Formula  Symmetry  System  Functional  Remark  Result  expt.
Cs5CuSb2  R-3m  neutral Sb vacancy, 32-atom cell, from the pure elements  LDA  doubtful: it includes the strain energy of another functional's geometry  defect formation enthalpy ΔHf 3.36 eV  -
Pb2CdSn2S5 (11-20) surface  #166  t_film = 4.1 Å  LDA  -  electron affinity χ 3.63 eV  -
HfZrCoSi2 (100) surface  #119  t_film = 3.8 Å  PBEsol  -  mean distance to the closest neighbouring atom 2.464 Å; separation of the film's two opposite outermost atomic planes 3.183 Å; minimum distance between any two atoms 2.333 Å  -
TiVO4  #12  -  PBEsol  -  bulk modulus 184 GPa  -
Ca5MnSe6  C2/m  neutral Ca vacancy (site 1 of 3), 36-atom cell  r2SCAN+rVV10  -  total spin moment per cell 13 Bohr magnetons; maximum local spin moment 4.457 Bohr magnetons  -
scheelite LuNbO4 (001) surface  #88  t_film = 8.1 Å  PBEsol  -  electron affinity χ 3.75 eV  -
chalcopyrite AgGaS2  I-42d  Hg substituting for Ag, 1 in 8  PBEsol  -  substitutional energy 1.13 eV  -
Cd5CuZnSTe6  P1  middle pair  HSE06  -  calculated widest band gap in the vicinity of the Fermi level 1.276 eV; calculated electronic gap between occupied and empty levels 0.000 eV  -
LiPoO2Br  P21/m  (001) surface, 21.5 Å film  HISS  -  calculated band gap Eg 3.17 eV  -
Sm2O3  #164  -  PBEsol+SOC  -  DOS within ~0.2 eV of EF 2.477 states/eV per atom; maximum local spin moment 4.964 Bohr magnetons; maximum magnitude of the site-projected orbital moment 1.870 Bohr magnetons  -
CsKS  #62  -  HSE06  doubtful  hole effective mass (harmonic mean over directions) 1.839 m_0  -
InSb  #156  point defect Te_Sb, site fraction 1/18  r2SCAN  -  lattice parameter a 4.666 Å; length of lattice vector c 7.564 Å; ⟨dNN⟩ (dopant site, 4-fold coordination) 2.960 Å; relative change in volume per atom 1.276 %  -
YRh2B2C  #69  -  r2SCAN  -  DOS within ~0.4 eV of EF 0.339 states/eV per atom; arithmetic mean of the Voigt and Reuss shear moduli 55.98 GPa; Young's modulus E in the Hill approximation 154.5 GPa; νH 0.380; longitudinal wave speed cL in a polycrystal 6.240 km s⁻¹; isotropic aggregate VS 2.746 km s⁻¹  -
Mg2AuAg  -  thin (110)-oriented layer, around 9 Å in thickness  HSEsol  -  calculated band gap Eg 0.00 eV  -
SrAgZn2In (100) surface  #44  t_film = 6.5 Å  HSE06  doubtful: it includes the strain energy of another functional's geometry  γ_surf 0.72 J/m2  -
IrNiCuAl  -  thin (110)-oriented layer, ≈8 Å thick, Al → Ga substitution at the outermost Al sites  PBEsol  -  mean distance to the closest neighbouring atom 2.490 Å; thickness t measured between outermost atomic centres 6.539 Å; substituent–host NN distance in the slab 2.534 Å  -
Rh8Pt  #139  -  PBEsol  without LO-TO splitting  ω_max(Γ) 233 1/cm  -
TiIr4Al5 (110) surface  #123  t_film = 8.3 Å  r2SCAN+SOC  doubtful: it includes the strain energy of another functional's geometry  γ_surf 2.11 J/m2  -
AlGa3S4I4  #8  -  HSE06+D3(BJ)  -  atomic volume 28.0 A^3/atom  -
PbSnO3  #148  -  r2SCAN  -  atomic volume 17.4 A^3/atom  PbSnO3 (Fd-3m): volume = 15.39 Å³/atom (diffraction)
GaSF  #160  2D sheet, N = 2 layers  LDA  doubtful  electron affinity χ 3.89 eV  -
GaPO2S2  #1  point defect Cu_i[0], supercell of 36 atoms  r2SCAN+rVV10  -  total spin moment per cell 1 Bohr magnetons; maximum local spin moment 0.147 Bohr magnetons  -
Mg3ZnCd2S3Se3  #8  -  PBEsol  -  formation energy per atom -0.97 eV per atom  -
TaFe2Pt  I-4m2  -  HSEsol  -  DOS within ~0.2 eV of EF 0.358 states/eV per atom; spin polarization around the Fermi energy -36.08 %; maximum local spin moment 2.913 Bohr magnetons  -
Ga3N2P  #146  point defect Mn_Ga (next to 3 N and 1 P), site fraction 1/24  DD-r2SCANH  -  calculated widest band gap in the vicinity of the Fermi level 0.802 eV; calculated electronic gap between occupied and empty levels 0.802 eV; total spin moment per cell 4 Bohr magnetons; maximum local spin moment 3.921 Bohr magnetons  -
Ca2PdAu  -  thin (010)-oriented layer, ~9 Å thick, indexed on the ordered crystal's axes, outermost Au replaced by Pt  HSE06  -  calculated band gap Eg 0.00 eV  -
MnNi3Ga  #15  -  LDA  doubtful: it includes the strain energy of another functional's geometry  formation energy per atom -0.26 eV per atom  -
HfZr2NbS8  C2/m  -  MS1  -  DOS within ~0.4 eV of EF 0.312 states/eV per atom  -
B2CV6  #148  -  WC  -  DOS within ~0.4 eV of EF 0.788 states/eV per atom  -
Ba2Sr2ZnHgBi4  #8  -  TM  doubtful: it includes the strain energy of another functional's geometry  ΔH_mix relative to BaSrZnBi2 (Cmc21) and BaSrHgBi2 (Cmc21) 1.947 meV/atom  -
FrPbBi (010) surface  #44  t_film = 7.2 Å  r2SCAN  -  calculated minimum vertical band gap 1.012 eV  -
AlTiNbO6  #9  point defect Cd_Al, site fraction 1/4  MACE-MPA-0+D3(BJ) (machine-learned potential)  -  substitutional energy 4.96 eV  -